Simulation summary

Q: What does r2SCAN give for hexagonal VP (vanadium phosphide) (P63/mmc) (cell parameters taken from TiP)?
A: The calculated band gap is 0.00 eV.

Task: estimate the r2SCAN result for orthorhombic CsO (cesium peroxide) (Immm) (-1.2% (001) biaxial strain).
Answer: lattice constant a 4.279 Å, lattice constant b 6.382 Å, lattice constant c 7.607 Å, density 4.761 g/cm³, mean distance to the nearest neighbour 2.227 Å and shortest distance from O to its first shell of neighbours 1.509 Å
Experiment gives CsO (Immm) a = 4.322, b = 6.43, c = 7.517 Å (diffraction, on the paper's own axes). Experiment gives unstrained CsO (Immm) a density of 4.74 g/cm³ (powder, X-ray density).

Task: estimate the vdW-DF-cx result for rhombohedral In2N4ScY (R3m).
Answer: electron effective mass 0.35 electron masses

Task: estimate the Tersoff (force field) result for wurtzite ZnO (P63mc) (+1.2% biaxial strain in the (0001) plane).
Answer: volume 11.9 Å³ per atom
In experiments on unstrained ZnO (P63mc), the volume is 11.90 Å³/atom (293 K, diffraction).

Q: What does PBEsol give for LiAg (P4/nmm) (4 + 4 superlattice)?
A: The density is 5.519 g/cm³, the mean distance to the nearest neighbour is 2.761 Å, the lattice constant a is 3.315 Å, the lattice constant c is 12.57 Å, the mean distance from Li to its 12 nearest neighbours is 2.994 Å and the mean distance from Ag to its 12 nearest neighbours is 2.900 Å.
Measurements on LiAg (CsCl type, Pm-3m) find a density of 5.99 g/cm³.

Q: What does MACE-MPA-0 (machine-learned potential) give for tetragonal AlCoNbRh (P4mm)?
A: The formation energy is -0.58 eV per atom.

Task: estimate the HSE06 result for cubic antiperovskite Ca3OPb.
Answer: calculated band gap 0.39 eV

Q: What does PBE0@PBE give for trigonal La2S3 (lanthanum(III) sulfide) (P-3m1)?
A: The calculated band gap is 3.91 eV.
As measured, La2S3 (phase not stated) has a band gap of 2.8 eV.

Q: What does LDA give for Al2PSb (P-4m2) (+0.75% uniaxial strain along [001])?
A: The volume is 24.2 Å³ per atom.

Task: estimate the PBEsol result for Ca3Tl2Cd (P-3m1).
Answer: volume 27.4 Å³ per atom

Task: estimate the PBEsol result for trigonal Al3Pt2 (P-3m1).
Answer: resistivity times mean free path, ρλ (along c) 27.33 10⁻¹⁶ Ω m²

Task: estimate the r2SCAN result for tetragonal CN3Ti3V (P4mm).
Answer: density of states within about 0.2 eV of the Fermi level 0.480 states/eV per atom

Task: estimate the PET-MAD-S 1.6 (machine-learned potential) result for tetragonal Ir2TiW (P4/mmm).
Answer: volume 15.0 Å³ per atom

Q: What does PBEsol give for orthorhombic ordered Sn0.75Si0.25O2 (Immm)?
A: The volume is 11.1 Å³ per atom.

Task: estimate the GW (G₀W₀@PBE) result for trigonal ordered Mg0.5Zn0.5O (P3m1).
Answer: calculated band gap 3.56 eV
Experiment gives Mg0.5Zn0.5O (alloy, P63mc) a band gap of 4.5 eV (film).

Q: What does PBEsol give for nickeline (nickel arsenide) (+1.5% strain along the [0001] axis, no transverse cell relaxation)?
A: The calculated band gap is 0.00 eV.
Experiment gives unstrained NiAs (niccolite, P63/mmc) a band gap of 0 eV (metallic, no gap).

Q: What does GW (G₀W₀@PBE) give for alpha-LiAlO2 (R-3m)?
A: The calculated band gap is 9.25 eV.

Q: What does WC give for ZrTaC2 (P4/mmm) (remark: doubtful)?
A: The density of states within about 0.4 eV of the Fermi level is 0.286 states/eV per atom.

Task: estimate the HSE06@PBE result for cubic CdAl2O4 (cadmium aluminate) (Fd-3m) (cell parameters taken from ZnAl2O4).
Answer: calculated smallest direct gap 5.047 eV

Task: estimate the LDA result for rhombohedral ordered Sc0.5Al0.5N (R-3m).
Answer: formation energy -1.88 eV per atom

Q: What does r2SCAN give for hexagonal CMo2Si (P-6m2)?
A: The elastic Debye temperature is 645.0 K.

Q: What does PBEsol give for zinc-blende GaSb (F-43m) (at 1 GPa)?
A: The calculated smallest direct gap is 0.148 eV.
As measured, GaSb (zincblende, F-43m) at ambient pressure has a band gap of 0.75 eV (300 K, direct).

Task: estimate the HSEsol result for NaN3 (R-3m) (started as R3m).
Answer: calculated band gap 5.27 eV

Task: estimate the PBEsol result for In2GaN3 (P-3m1).
Answer: lattice constant a 3.184 Å, lattice constant c 7.828 Å, density 8.246 g/cm³, mean distance to the nearest neighbour 2.232 Å, shortest distance from Ga to its first shell of neighbours 2.175 Å and longest distance from Ga to its first shell of neighbours 2.175 Å

Q: What does PBEsol give for tetragonal CdCl4K2 (I4/mmm)?
A: The bulk modulus is 23 GPa.

Task: estimate the PBE result for B1 scandium mononitride (external pressure of 6 GPa).
Answer: density of states within about 0.2 eV of the Fermi level 0.024 states/eV per atom

Task: estimate the PBEsol result for GaAl2NP2 (P3m1) (-2.25% biaxial strain in the (0001) plane).
Answer: lowest optical phonon at the zone centre (negative if imaginary) 77.34 cm⁻¹

Task: estimate the PET-OMat-S (machine-learned potential) result for wurtzite ZnS (P63mc) (+3% biaxial strain in the (0001) plane).
Answer: energy relative to the unstrained cell 15.64 meV/atom and mean in-plane stress, positive in tension 3.870 GPa

Q: What does SevenNet-0 (machine-learned potential) give for tetragonal AlMo2Nb (P4/mmm) (remark: doubtful: it relaxed to a cell whose proportions differ from the given one's by over 8%)?
A: The shear modulus (Hill average) is 38.87 GPa, the Young's modulus (Hill average) is 108.9 GPa, the elastic constant C11 is 228.6 GPa, the elastic constant C12 is 171.1 GPa, the elastic constant C13 is 159.0 GPa and the elastic constant C33 is 216.3 GPa.

Q: What does GW (G₀W₀@PBE) give for tetragonal ordered Ge0.5Si0.5C (P-4m2)?
A: The calculated band gap is 2.21 eV.

Q: What does PBEsol give for rhombohedral YOF (R-3m) (at 10 GPa) (remark: without LO-TO splitting)?
A: The highest zone-center phonon is 513 cm⁻¹.

Task: estimate the PBEsol result for tetragonal N2Rb (I4/mmm) (cell parameters taken from RbO2).
Answer: mean distance to the nearest neighbour 1.717 Å and mean distance from the N site to its first shell of neighbours 1.167 Å